Computed values

When PrMn2Ge2 (praseodymium manganese germanide) in I4/mmm is calculated with r²SCAN+DMFT at 600 K with a fixed double counting (remark: 4f levels left out), the daylight transmittance of a 10 nm film of the metal from dynamical mean-field theory is 28 %, the band gap in the paramagnetic state (DMFT optics) is 0.0 eV, the DMFT optical spectral weight below 0.5 eV relative to band theory is 62 %, the α(5000 nm) from DMFT is 17.8 per μm, the 5000 nm optical reflectivity within DMFT is 75 % and the solar absorptance αs of a planar surface (DMFT) is 50 %.
We ran r²SCAN+DMFT at 600 K with a fixed double counting on MnCo3Si4 (manganese cobalt silicide) in R3 and found that its daylight transmittance of a 10 nm film of the metal from dynamical mean-field theory is 28 %, its band gap in the paramagnetic state (DMFT optics) is 0.0 eV, its DMFT optical spectral weight below 0.5 eV relative to band theory is 89 %, its α(5000 nm) from DMFT is 18.8 per μm, its 5000 nm optical reflectivity within DMFT is 74 % and its solar absorptance αs of a planar surface (DMFT) is 54.3 %.
We ran r²SCAN+DMFT at 600 K with a fixed double counting on intermetallic Co5Ni in P-62m and found that its daylight transmittance of a 10 nm film of the metal from dynamical mean-field theory is 21 %, its band gap in the paramagnetic state (DMFT optics) is 0.0 eV, its DMFT optical spectral weight below 0.5 eV relative to band theory is 73 %, its α(5000 nm) from DMFT is 49.5 per μm, its 5000 nm optical reflectivity within DMFT is 92 % and its solar absorptance αs of a planar surface (DMFT) is 25.4 %.
We ran r²SCAN+DMFT at 600 K with a fixed double counting on HoFe2Ge2 (holmium iron germanide) in I4/mmm (remark: 4f levels left out) and found that its daylight transmittance of a 10 nm film of the metal from dynamical mean-field theory is 28 %, its band gap in the paramagnetic state (DMFT optics) is 0.0 eV, its DMFT optical spectral weight below 0.5 eV relative to band theory is 69 %, its α(5000 nm) from DMFT is 23.2 per μm, its 5000 nm optical reflectivity within DMFT is 80 % and its solar absorptance αs of a planar surface (DMFT) is 48.1 %. In the lab, it shows a band gap of 0 eV (metallic, no gap).
When La2Mn3FeSi4 (lanthanum manganese iron silicide) in P-4m2 is calculated with r²SCAN+DMFT at 600 K with a fixed double counting, the daylight transmittance of a 10 nm film of the metal from dynamical mean-field theory is 30 %, the band gap in the paramagnetic state (DMFT optics) is 0.0 eV, the DMFT optical spectral weight below 0.5 eV relative to band theory is 62 %, the α(5000 nm) from DMFT is 19.2 per μm, the 5000 nm optical reflectivity within DMFT is 77 % and the solar absorptance αs of a planar surface (DMFT) is 48.6 %.
When intermetallic HfMn3 in P3m1 is calculated with r²SCAN+DMFT at 600 K with a fixed double counting, the daylight transmittance of a 10 nm film of the metal from dynamical mean-field theory is 18 %, the band gap in the paramagnetic state (DMFT optics) is 0.0 eV, the DMFT optical spectral weight below 0.5 eV relative to band theory is 85 %, the α(5000 nm) from DMFT is 26.8 per μm, the 5000 nm optical reflectivity within DMFT is 83 % and the solar absorptance αs of a planar surface (DMFT) is 35.3 %.
We ran r²SCAN+DMFT at 600 K with a fixed double counting on Mn2CoB2 (manganese cobalt boride) in Cmmm and found that its daylight transmittance of a 10 nm film of the metal from dynamical mean-field theory is 21 %, its band gap in the paramagnetic state (DMFT optics) is 0.0 eV, its DMFT optical spectral weight below 0.5 eV relative to band theory is 75 %, its α(5000 nm) from DMFT is 33.1 per μm, its 5000 nm optical reflectivity within DMFT is 87 % and its solar absorptance αs of a planar surface (DMFT) is 39.2 %.
We ran r²SCAN+DMFT at 600 K with a fixed double counting on intermetallic MnNi2 in I41/amd and found that its daylight transmittance of a 10 nm film of the metal from dynamical mean-field theory is 21 %, its band gap in the paramagnetic state (DMFT optics) is 0.0 eV, its DMFT optical spectral weight below 0.5 eV relative to band theory is 60 %, its α(5000 nm) from DMFT is 30.4 per μm, its 5000 nm optical reflectivity within DMFT is 85 % and its solar absorptance αs of a planar surface (DMFT) is 31.9 %.
We ran r²SCAN+DMFT at 600 K with a fixed double counting on intermetallic Dy2Cr2Fe12Al3 in R-3m (remark: 4f levels left out) and found that its daylight transmittance of a 10 nm film of the metal from dynamical mean-field theory is 21 %, its band gap in the paramagnetic state (DMFT optics) is 0.0 eV, its DMFT optical spectral weight below 0.5 eV relative to band theory is 99 %, its α(5000 nm) from DMFT is 23.2 per μm, its 5000 nm optical reflectivity within DMFT is 81 % and its solar absorptance αs of a planar surface (DMFT) is 35.7 %.
We ran r²SCAN+DMFT at 600 K with a fixed double counting on intermetallic Fe3Co4Ga in P4/mmm and found that its daylight transmittance of a 10 nm film of the metal from dynamical mean-field theory is 22 %, its band gap in the paramagnetic state (DMFT optics) is 0.0 eV, its DMFT optical spectral weight below 0.5 eV relative to band theory is 51 %, its α(5000 nm) from DMFT is 25.6 per μm, its 5000 nm optical reflectivity within DMFT is 82 % and its solar absorptance αs of a planar surface (DMFT) is 33.6 %.
When MgFeGe (magnesium iron germanide) in P4/nmm is calculated with r²SCAN+DMFT at 600 K with a fixed double counting, the daylight transmittance of a 10 nm film of the metal from dynamical mean-field theory is 26 %, the band gap in the paramagnetic state (DMFT optics) is 0.0 eV, the DMFT optical spectral weight below 0.5 eV relative to band theory is 74 %, the α(5000 nm) from DMFT is 18.3 per μm, the 5000 nm optical reflectivity within DMFT is 76 % and the solar absorptance αs of a planar surface (DMFT) is 47.3 %.
We ran r²SCAN+DMFT at 600 K with a fixed double counting on intermetallic Dy2Fe3Ni in R-3m (remark: 4f levels left out) and found that its daylight transmittance of a 10 nm film of the metal from dynamical mean-field theory is 20 %, its band gap in the paramagnetic state (DMFT optics) is 0.0 eV, its DMFT optical spectral weight below 0.5 eV relative to band theory is 108 %, its α(5000 nm) from DMFT is 28.9 per μm, its 5000 nm optical reflectivity within DMFT is 84 % and its solar absorptance αs of a planar surface (DMFT) is 36.9 %.
We ran r²SCAN+DMFT at 600 K with no U on the anions and a fixed double counting on Heusler Co2MnSb and found that its daylight transmittance of a 10 nm film of the metal from dynamical mean-field theory is 28 %, its band gap in the paramagnetic state (DMFT optics) is 0.0 eV, its DMFT optical spectral weight below 0.5 eV relative to band theory is 47 %, its α(5000 nm) from DMFT is 23.0 per μm, its 5000 nm optical reflectivity within DMFT is 81 % and its solar absorptance αs of a planar surface (DMFT) is 43.4 %.
When intermetallic Mn3Fe5 in Cmmm is calculated with r²SCAN+DMFT at 600 K with a fixed double counting, the daylight transmittance of a 10 nm film of the metal from dynamical mean-field theory is 17 %, the band gap in the paramagnetic state (DMFT optics) is 0.0 eV, the DMFT optical spectral weight below 0.5 eV relative to band theory is 58 %, the α(5000 nm) from DMFT is 36.4 per μm, the 5000 nm optical reflectivity within DMFT is 87 % and the solar absorptance αs of a planar surface (DMFT) is 29.3 %.
We ran r²SCAN+DMFT at 600 K with a fixed double counting on SrLa2Mn6Ge6 in I4/mmm and found that its daylight transmittance of a 10 nm film of the metal from dynamical mean-field theory is 28 %, its band gap in the paramagnetic state (DMFT optics) is 0.0 eV, its DMFT optical spectral weight below 0.5 eV relative to band theory is 71 %, its α(5000 nm) from DMFT is 17.0 per μm, its 5000 nm optical reflectivity within DMFT is 75 % and its solar absorptance αs of a planar surface (DMFT) is 50.3 %.
When FeB-type manganese monoboride in Pnma is calculated with r²SCAN+DMFT at 600 K with a fixed double counting, the daylight transmittance of a 10 nm film of the metal from dynamical mean-field theory is 28 %, the band gap in the paramagnetic state (DMFT optics) is 0.0 eV, the DMFT optical spectral weight below 0.5 eV relative to band theory is 71 %, the α(5000 nm) from DMFT is 32.8 per μm, the 5000 nm optical reflectivity within DMFT is 86 % and the solar absorptance αs of a planar surface (DMFT) is 42.6 %. In the lab, it shows a band gap of 0 eV (a metal, no gap).
We ran PBEsol+DMFT at 600 K with no U on the anions on Bi5Fe2O12 (bismuth iron oxide) in C2/m and found that its daylight transmittance of a 10 nm film of the metal from dynamical mean-field theory is 67 %, its DMFT optical spectral weight below 0.5 eV relative to band theory is 33 %, its fraction of incident solar energy absorbed by the flat metal surface in DMFT is 76 %, its α(633 nm) from DMFT is 14.6 per μm, its 633 nm optical reflectivity within DMFT is 23 % and its calculated paramagnetic bandgap Eg in the dynamical mean-field theory optics calculation is 0.0 eV.
When intermetallic Y2FeAl3 in R-3m is calculated with r²SCAN+DMFT at 600 K with a fixed double counting, the daylight transmittance of a 10 nm film of the metal from dynamical mean-field theory is 25 %, the band gap in the paramagnetic state (DMFT optics) is 0.0 eV, the DMFT optical spectral weight below 0.5 eV relative to band theory is 90 %, the α(5000 nm) from DMFT is 27.3 per μm, the 5000 nm optical reflectivity within DMFT is 84 % and the solar absorptance αs of a planar surface (DMFT) is 41 %.
We ran r²SCAN+DMFT at 600 K with a fixed double counting on Fe3Ga4 in C2/m and found that its daylight transmittance of a 10 nm film of the metal from dynamical mean-field theory is 22 %, its band gap in the paramagnetic state (DMFT optics) is 0.0 eV, its DMFT optical spectral weight below 0.5 eV relative to band theory is 80 %, its α(5000 nm) from DMFT is 21.2 per μm, its 5000 nm optical reflectivity within DMFT is 79 % and its solar absorptance αs of a planar surface (DMFT) is 47.7 %. Experiment gives Fe3Ga4 (C2/m) a band gap of 0 eV (a metal, no gap).
We ran r²SCAN+DMFT at 600 K with a fixed double counting on intermetallic GdFe4Ga8 in I4/mmm and found that its daylight transmittance of a 10 nm film of the metal from dynamical mean-field theory is 19 %, its band gap in the paramagnetic state (DMFT optics) is 0.0 eV, its DMFT optical spectral weight below 0.5 eV relative to band theory is 73 %, its α(5000 nm) from DMFT is 28.4 per μm, its 5000 nm optical reflectivity within DMFT is 84 % and its solar absorptance αs of a planar surface (DMFT) is 44.1 %.
When Fe3GaGe2 (iron gallium germanide) in P6/mmm is calculated with r²SCAN+DMFT at 600 K with a fixed double counting, the daylight transmittance of a 10 nm film of the metal from dynamical mean-field theory is 28 %, the band gap in the paramagnetic state (DMFT optics) is 0.0 eV, the DMFT optical spectral weight below 0.5 eV relative to band theory is 64 %, the α(5000 nm) from DMFT is 29.0 per μm, the 5000 nm optical reflectivity within DMFT is 82 % and the solar absorptance αs of a planar surface (DMFT) is 46 %.
When FeCo6 in C2/m is calculated with r²SCAN+DMFT at 600 K with a fixed double counting, the daylight transmittance of a 10 nm film of the metal from dynamical mean-field theory is 21 %, the band gap in the paramagnetic state (DMFT optics) is 0.0 eV, the DMFT optical spectral weight below 0.5 eV relative to band theory is 66 %, the α(5000 nm) from DMFT is 44.5 per μm, the 5000 nm optical reflectivity within DMFT is 90 % and the solar absorptance αs of a planar surface (DMFT) is 27.9 %.
We ran r²SCAN+DMFT at 600 K with a fixed double counting on intermetallic Fe10GaAl5 in I422 and found that its daylight transmittance of a 10 nm film of the metal from dynamical mean-field theory is 28 %, its band gap in the paramagnetic state (DMFT optics) is 0.0 eV, its DMFT optical spectral weight below 0.5 eV relative to band theory is 83 %, its α(5000 nm) from DMFT is 24.1 per μm, its 5000 nm optical reflectivity within DMFT is 81 % and its solar absorptance αs of a planar surface (DMFT) is 45.3 %.
We ran r²SCAN+DMFT at 600 K with a fixed double counting on intermetallic Tb2FeCo2 in Immm (remark: 4f levels left out) and found that its daylight transmittance of a 10 nm film of the metal from dynamical mean-field theory is 19 %, its band gap in the paramagnetic state (DMFT optics) is 0.0 eV, its DMFT optical spectral weight below 0.5 eV relative to band theory is 94 %, its α(5000 nm) from DMFT is 28.1 per μm, its 5000 nm optical reflectivity within DMFT is 84 % and its solar absorptance αs of a planar surface (DMFT) is 36.6 %.
When Zr6MnTe2 (zirconium manganese telluride) in P-62m is calculated with r²SCAN+DMFT at 600 K with no U on the anions and a fixed double counting, the daylight transmittance of a 10 nm film of the metal from dynamical mean-field theory is 22 %, the band gap in the paramagnetic state (DMFT optics) is 0.0 eV, the DMFT optical spectral weight below 0.5 eV relative to band theory is 96 %, the α(5000 nm) from DMFT is 26.9 per μm, the 5000 nm optical reflectivity within DMFT is 83 % and the solar absorptance αs of a planar surface (DMFT) is 42.3 %.
When YFe2B2 (yttrium iron boride) in I4/mmm is calculated with r²SCAN+DMFT at 600 K with a fixed double counting, the daylight transmittance of a 10 nm film of the metal from dynamical mean-field theory is 22 %, the band gap in the paramagnetic state (DMFT optics) is 0.0 eV, the DMFT optical spectral weight below 0.5 eV relative to band theory is 79 %, the α(5000 nm) from DMFT is 31.4 per μm, the 5000 nm optical reflectivity within DMFT is 88 % and the solar absorptance αs of a planar surface (DMFT) is 46.1 %.
When CoZr2Se4 (cobalt zirconium selenide) in C2/m is calculated with r²SCAN+DMFT at 600 K with no U on the anions and a fixed double counting, the daylight transmittance of a 10 nm film of the metal from dynamical mean-field theory is 48 %, the band gap in the paramagnetic state (DMFT optics) is 0.0 eV, the DMFT optical spectral weight below 0.5 eV relative to band theory is 94 %, the α(5000 nm) from DMFT is 26.4 per μm, the 5000 nm optical reflectivity within DMFT is 87 % and the solar absorptance αs of a planar surface (DMFT) is 66.8 %.
We ran r²SCAN+DMFT at 600 K with a fixed double counting on intermetallic Fe2Ir in Cmcm and found that its daylight transmittance of a 10 nm film of the metal from dynamical mean-field theory is 16 %, its band gap in the paramagnetic state (DMFT optics) is 0.0 eV, its DMFT optical spectral weight below 0.5 eV relative to band theory is 57 %, its α(5000 nm) from DMFT is 37.9 per μm, its 5000 nm optical reflectivity within DMFT is 88 % and its solar absorptance αs of a planar surface (DMFT) is 28.8 %.
We ran r²SCAN+DMFT at 600 K with a fixed double counting on fcc cobalt monohydride and found that its daylight transmittance of a 10 nm film of the metal from dynamical mean-field theory is 42 %, its band gap in the paramagnetic state (DMFT optics) is 0.0 eV, its DMFT optical spectral weight below 0.5 eV relative to band theory is 54 %, its α(5000 nm) from DMFT is 35.9 per μm, its 5000 nm optical reflectivity within DMFT is 89 % and its solar absorptance αs of a planar surface (DMFT) is 40.6 %.
When ZrCoSi (zirconium cobalt silicide) in Pnma is calculated with r²SCAN+DMFT at 600 K with a fixed double counting, the daylight transmittance of a 10 nm film of the metal from dynamical mean-field theory is 25 %, the band gap in the paramagnetic state (DMFT optics) is 0.0 eV, the DMFT optical spectral weight below 0.5 eV relative to band theory is 96 %, the α(5000 nm) from DMFT is 19.6 per μm, the 5000 nm optical reflectivity within DMFT is 79 % and the solar absorptance αs of a planar surface (DMFT) is 46.8 %.
When intermetallic Hf2Mn3Ni in R-3m is calculated with r²SCAN+DMFT at 600 K with a fixed double counting, the daylight transmittance of a 10 nm film of the metal from dynamical mean-field theory is 17 %, the band gap in the paramagnetic state (DMFT optics) is 0.0 eV, the DMFT optical spectral weight below 0.5 eV relative to band theory is 93 %, the α(5000 nm) from DMFT is 29.0 per μm, the 5000 nm optical reflectivity within DMFT is 84 % and the solar absorptance αs of a planar surface (DMFT) is 35.6 %.
When Fe6CoSi (iron cobalt silicide) in P4/mmm is calculated with r²SCAN+DMFT at 600 K with a fixed double counting, the daylight transmittance of a 10 nm film of the metal from dynamical mean-field theory is 19 %, the band gap in the paramagnetic state (DMFT optics) is 0.0 eV, the DMFT optical spectral weight below 0.5 eV relative to band theory is 68 %, the α(5000 nm) from DMFT is 30.8 per μm, the 5000 nm optical reflectivity within DMFT is 85 % and the solar absorptance αs of a planar surface (DMFT) is 33.9 %.